Computed values

Within r2SCAN, VMnGe (#62) is found to have a crystallographic density D_x of 6.93 g/cm³, a formation energy with respect to competing phases of 30 meV per atom, an atomisation energy per atom of 4.20 eV per atom and an electronic DOS g(E_F) of 0.32 per eV per atom.
BaSe3 (P-421m) was studied in HSE06, where its calculated band gap equals 1.91 eV. In the lab, BaSe3 (P-421m) shows a band gap of 1.6 eV (powder, optical absorption edge).